Q: What does r²SCAN give for Zr11VO24 [Pmm2] (+3% biaxial strain in the (001) plane)?
A: The maximum atom-resolved spin moment is 0.764 μB.

Task: estimate the r²SCAN result for ZrTi2N3 [C2/m].
Answer: shortest N–neighbor distance in the first coordination shell 2.115 Å and d_max from N to its first coordination shell 2.271 Å

Task: estimate the PBEsol result for GaSb3Se2Te4 [Cm].
Answer: mass per unit volume 6.382 g/cm³, average distance from each atom to its closest neighbor 2.805 Å, unit cell dimension a 19.75 Å, lattice constant b 4.108 Å, cell parameter along the c axis 7.179 Å and angle β between the conventional lattice vectors a and c 99.67 °

Q: What does PET-OMat-S (machine-learned potential) give for CdMnO2 [P3m1]?
A: The average volume per atom is 15.7 Å^3/atom.

Q: What does Stillinger-Weber (force field) give for Zn6S5Se [P3m1]?
A: The average volume per atom is 20.3 Å^3/atom.

Q: What does r2SCANh give for Ga4PN3 [P-43m]?
A: The computed minimum direct energy gap is 0.621 eV.

Task: estimate the WC result for ordered Mg0.5Cd0.25Zn0.25O [P4/mmm] (biaxially strained by -0.5% in the (100) plane).
Answer: E_strain 0.485 meV/atom and mean in-plane stress σ_∥ (positive = tensile) -1.343 GPa

Q: What does PET-OMat-S+D3(BJ) (machine-learned potential) give for SnGeSiN4 [Cm] (+1% biaxial strain in the (001) plane)?
A: The E_strain is 3.573 meV/atom and the mean in-plane stress σ_∥ (positive = tensile) is 5.349 GPa.

Q: What does HSE06@PBE give for GeSi5N8 [Pm] (-1.2% biaxial strain in the (010) plane)?
A: The computed minimum direct energy gap is 5.706 eV.

Task: estimate the EAM (force field) result for CoNiCu2 [P3m1] (biaxially strained by -3% in the (0001) plane).
Answer: E_strain 24.21 meV/atom and mean in-plane stress σ_∥ (positive = tensile) -12.08 GPa

Task: estimate the HSE03 result for an isolated sheet of ordered Hf0.75Zr0.25Se2 (uniaxial ε = +6% along the shortest lattice translation).
Answer: electron affinity (EA) 4.90 eV

Q: What does PBEsol give for Sr2LaBiO6 [P4/mmm]?
A: The mass per unit volume is 6.078 g/cm³, the average distance from each atom to its closest neighbor is 2.335 Å, the unit cell dimension a is 4.400 Å, the cell parameter along the c axis is 8.738 Å and the ⟨d_NN⟩ (La site, 6-fold coordination) is 2.240 Å.

Q: What does GW (G0W0 from PBE) give for rocksalt lead(II) telluride?
A: The computed bandgap energy is 1.06 eV.
Experiment gives it a band gap of 0.19 eV (rock salt, 4 K, earlier experiment).

Q: What does PET-MAD-S 1.6+D3(BJ) (machine-learned potential) give for wurtzite boron nitride ([0001] axis strained uniaxially by +1%)?
A: The E_strain is 1.907 meV/atom and the uniaxial stress (tension positive) is 10.15 GPa.

Q: What does HSE06@PBE give for ZrS2 [Pbcn]?
A: The computed minimum direct energy gap is 1.670 eV.

Q: What does GFN1-xTB (tight binding) give for TiO2 [Fd-3m] (-2.25% biaxial strain in the (110) plane, other dimensions held)?
A: The E_strain is 10.53 meV/atom and the mean in-plane stress σ_∥ (positive = tensile) is -3.712 GPa.

Q: What does LDA give for Sn2AsBr [Amm2] (at 1.5 GPa) (remark: doubtful)?
A: The electronic density of states near the Fermi level (within about 0.2 eV) is 0.198 states/eV per atom.

Task: estimate the SevenNet-l3i5 (machine-learned potential) result for orthorhombic copper germanium selenide.
Answer: average volume per atom 22.3 Å^3/atom
Measurements on Cu2GeSe3 (Cc) find a volume of 21.48 Å³/atom (293 K, diffraction).

Q: What does PW91 give for an isolated sheet of SnCrTe3 (at the lattice parameters of GeCrTe3)?
A: The electronic density of states near the Fermi level (within about 0.2 eV) is 0.171 states/eV per atom, the spin polarization around the Fermi energy is -40.32 % and the maximum atom-resolved spin moment is 3.406 μB.

Task: estimate the r²SCAN result for GaAlN2 [Pmc21] (-3% uniaxial strain along [010], other dimensions held).
Answer: directionally averaged hole effective mass (harmonic mean) 0.694 m₀, E_strain 11.99 meV/atom and uniaxial stress (tension positive) -11.92 GPa

Q: What does PBE give for skutterudite CoAs3 [Im-3] (+1.5% shear strain between [001] and [110])?
A: The E_strain is 0.942 meV/atom and the shear stress τ is 1.141 GPa.

Q: What does AM05 give for NaBr (sodium bromide) [Pm-3m]?
A: The formation energy from the elements is -1.45 eV/atom.
In experiments on NaBr (Fm-3m), the formation enthalpy is -86.73 kcal/mol (291 K).

Task: estimate the PET-OMat-S (machine-learned potential) result for ordered GaAs0.8Sb0.2 [Cm] ([010] axis strained uniaxially by +3%).
Answer: E_strain 6.019 meV/atom and uniaxial stress (tension positive) 2.545 GPa

Task: estimate the r²SCAN result for TiWS3Te [P3m1] (remark: doubtful: it includes the strain energy of another functional's geometry).
Answer: formation energy from the elements -0.88 eV/atom